| crystal | symmetry | case | method | volume [Å³ per atom] | measured |
|---|---|---|---|---|---|
| AlGa2As3 | Imm2 | - | DFT (LDA) | 22 | - |
| fluorite-type SrF2 | - | +1.5% biaxial strain in the (110) plane | WC | 16 | unstrained SrF2 (Fm-3m): volume = 15.54 Å³/atom (diffraction) |
| ordered In0.5Al0.5P | P-4m2 | -0.8% uniaxial strain along [110] | GFN1-xTB (tight binding) | 24 | - |
| β-SiC | - | at 8 GPa | GFN1-xTB (tight binding) | 11 | SiC (F-43m) at ambient pressure: volume = 10.35 Å³/atom (diffraction) |